Computed values

DFT-PBE predicts that SnO2 (space group P42/nmc) (on the lattice of ZrO2) has an elastic stiffness c33 of 287.9 GPa, an elastic stiffness c44 of 3.53 GPa and a ν (Hill average) of 0.409. Experimentally, unstrained SnO2 (P42/mnm) has a Poisson's ratio of 0.29 (single crystal, Voigt-Reuss-Hill average of ultrasonic elastic constants). rVV10 gives Ga2AlBN4 (space group Cm) (at 4.5 GPa) (remark: doubtful) a directionally averaged hole effective mass (harmonic mean) of 0.933 m_e. DFT-r2SCAN gives Mn₃SnSeO₈ (space group Fdd2, #43) a net magnetic moment μ of 0.00 μ_B/atom. DFT-PBE predicts that Zn₄HfSiO₈ (space group I4̄, #82) has a calculated electronic band gap of 2.54 eV. DFT-PBE predicts that the ruthenium palladium nickel germanide RuPdNi₂Ge₄ (space group Pm, #6) has a formation energy from the elements of -0.31 eV/atom. DFT-PBEsol gives the barium iron titanium oxide BaFe₂TiO₆ (space group R3, #146) a cell volume per atom of 11.6 Å3/atom. LDA (VWN) gives Cd₃Bi₂S₂Cl₈ (space group C2/m, #12) a calculated electronic band gap of 2.59 eV. DFT-PBEsol gives NbSiC2 (space group P3m1) (+0.75% uniaxial strain along [1-100]) a cell volume per atom of 12.1 Å3/atom.